We ran r²SCAN on Mg14MnZn in Amm2, orthorhombic and found that its mean atomic volume is 21 Å^3/atom. When BPdPt4 in C2/c, monoclinic is calculated with r²SCAN, the mean atomic volume is 14 Å^3/atom. We ran r²SCAN+rVV10 on CsK4Br5 in Immm and found that its mean atomic volume is 38 Å^3/atom. When Ni3TiZn2 in P4/mmm, tetragonal is calculated with r²SCAN, the mean atomic volume is 12 Å^3/atom. We ran r²SCAN+rVV10 on Cl2H8MnN4 in C2/m, monoclinic and found that its mean atomic volume is 10 Å^3/atom. When it is measured, the volume is 10.02 Å³/atom (diffraction). When antiperovskite CNi3Zn is calculated with r²SCAN, the mean atomic volume is 10 Å^3/atom. When Cl7CsCu2K2 in I4/mmm, tetragonal is calculated with r²SCAN+rVV10, the mean atomic volume is 24 Å^3/atom. When Pd6ScZn in P4/mmm, tetragonal is calculated with r²SCAN, the mean atomic volume is 15 Å^3/atom. When MgW4O12 in P1 is calculated with r²SCAN+U, the mean atomic volume is 12 Å^3/atom. When LiMgPdSn-type CoFeGaMn is calculated with r²SCAN, the mean atomic volume is 12 Å^3/atom. We ran r²SCAN on CaNa2O4Ti in I-42m, tetragonal and found that its mean atomic volume is 15 Å^3/atom. We ran r²SCAN+rVV10 on C3H12B5NO10 in P-1, triclinic and found that its mean atomic volume is 9 Å^3/atom. Experiment gives C3H12B5NO10 (P-1) a volume of 9.06 Å³/atom (120 K, diffraction). When La4Cu3Ag in Pmm2 is calculated with r²SCAN, the mean atomic volume is 26 Å^3/atom. When Mg3Pd12Pt in P4/mmm, tetragonal is calculated with r²SCAN, the mean atomic volume is 15 Å^3/atom. When HfRu2Al10 in Cmcm is calculated with r²SCAN, the mean atomic volume is 16 Å^3/atom. When BaO3Sc in Pm-3m, cubic is calculated with r²SCAN, the mean atomic volume is 15 Å^3/atom. We ran r²SCAN on FeP2Ru in P21/m, monoclinic and found that its mean atomic volume is 12 Å^3/atom. We ran r²SCAN on Cr6CN2 in P-31m and found that its mean atomic volume is 10 Å^3/atom. When Ba2CuNi2 in Immm, orthorhombic is calculated with r²SCAN, the mean atomic volume is 24 Å^3/atom. We ran r²SCAN on Al2Fe15Y2 in R-3m, rhombohedral and found that its mean atomic volume is 14 Å^3/atom. We ran r²SCAN on Cu2NiPd5 in Pbam, orthorhombic and found that its mean atomic volume is 14 Å^3/atom. When Al2Nb3Pt4 in C2/m, monoclinic is calculated with r²SCAN, the mean atomic volume is 16 Å^3/atom. We ran r²SCAN on Hg2K3 in Immm, orthorhombic and found that its mean atomic volume is 42 Å^3/atom. When Hf3Ga5 in Cmcm is calculated with r²SCAN, the mean atomic volume is 17 Å^3/atom. We ran r²SCAN on AsNbTi in Pnma, orthorhombic and found that its mean atomic volume is 17 Å^3/atom. We ran r²SCAN on Au2SnZr in P4/mmm, tetragonal and found that its mean atomic volume is 20 Å^3/atom. When Au4Ba in I4/mmm, tetragonal is calculated with r²SCAN, the mean atomic volume is 24 Å^3/atom. When Y2CoCuAl4 in Amm2 is calculated with r²SCAN, the mean atomic volume is 18 Å^3/atom. We ran r²SCAN on Cl2F2InNa in P2/c, monoclinic and found that its mean atomic volume is 19 Å^3/atom. We ran r²SCAN on Cd2H2O6S in C2/c, monoclinic and found that its mean atomic volume is 12 Å^3/atom. When CaMg14NiO16 in P4/mmm, tetragonal is calculated with r²SCAN+U, the mean atomic volume is 10 Å^3/atom. When DyGe2Pt2 in P4/nmm, tetragonal is calculated with r²SCAN, the mean atomic volume is 18 Å^3/atom.